rev-vdW-DF2 run on Sc3Ti3P2As3Sb (Cm) finished: density of states within about 0.4 eV of the Fermi level = 0.457 states/eV per atom
WC run on CsMnC3N3 (Fm-3m), uniaxial [111] strain of -0.75% finished: density of states within about 0.4 eV of the Fermi level = 0.227 states/eV per atom, spin polarisation near the Fermi level = -92.71 %, largest spin moment on one atom = 1.399 μB
PBEsol run on CuRuTi2 (P4/mmm) finished: density of states within about 0.4 eV of the Fermi level = 0.856 states/eV per atom
r2SCAN run on UPd2Ge2 (uranium palladium germanide) (I4/mmm) finished: density of states within about 0.4 eV of the Fermi level = 0.912 states/eV per atom, largest spin moment on one atom = 2.534 μB [experiment: ordered moment = 1.97 μB (powder, for U, 4.2 K, neutron diffraction)]